Computed values

DFT-PBEsol run on tetragonal Hf1 O4 V1 (I41md), +1.5% uniaxial deformation along [100] finished: volume = 11 Å³ per atom
DFT-r2SCAN run on triclinic copper tungstate (P-1) finished: longest distance from W to its first shell of neighbours = 2.177 Å
DFT-HSE06 run on Ta2TiSiC4 (P3m1), -1% biaxial strain in the (10-10) plane finished: density of states within about 0.2 eV of the Fermi level = 0.323 states/eV per atom, energy relative to the unstrained cell = 1.950 meV/atom, mean in-plane stress, positive in tension = -3.048 GPa
BLYP run on cubic potassium hexachlorostannate (Fm-3m) finished: volume = 32 Å³ per atom [lab value: volume 27.45 Å³/atom (diffraction)]